Formula; Symmetry; System; experiment; Method; Calculated energy band gap [eV]
Ti3Pt3GeSi2; Imm2, no. 44; -; -; GGA-PBEsol; 0.90
K2LiSb; F-43m, no. 216; -; -; HSE; 1.65
Co4ZrTaSi4; Cmmm, no. 65; -1.6% biaxial strain parallel to (001); -; r2SCAN+SOC; 0.00
KSbS2; C2/c, no. 15; -0.75% [010] uniaxial strain; unstrained KSbS2 (C2/c): band gap 1.67 eV (polycrystal, 300 K, database entry flagged as not calculated); B1WC; 2.40
La2HfZrO7; Cm, no. 8; -; -; HSE; 5.66
ScHf2Ir3; P4/mmm, no. 123; -; -; LDA; 0.00
SrAl2Te2Se2; Pnc2; -; -; HSE; 2.79
MgLaCuP2; P3m1; on the lattice of MgYCuP2; -; r²SCAN; 0.57
ZrAuIn2; P4/mmm, no. 123; -; -; r²SCAN; 0.00
InGa6P7; Imm2, no. 44; +0.8% biaxial strain parallel to (001); -; HSE; 2.11
ordered W0.5Mo0.5Te0.5SSe0.5; Pm, no. 6; -; -; DD-r2SCANH; 1.27
stannite-type CZTSe; -; -; Cu2ZnSnSe4 (tetragonal (kesterite or stannite), I-4): band gap 0.93 eV (300 K, spectroscopic ellipsometry); r2SCAN+rVV10; 0.00
Cs2SeCl4Br2; I4/mmm, no. 139; +1.5% biaxial strain parallel to (001); -; DSH; 3.93
enargite-type copper thiophosphate; -; -; -; HSE; 2.29
ordered Cd0.2Zn0.8Te; I-4m2, no. 119; -; -; HSE; 2.02
Rb2Cd2F4BrCl; I4mm, no. 107; at 2 GPa; -; HSE; 4.37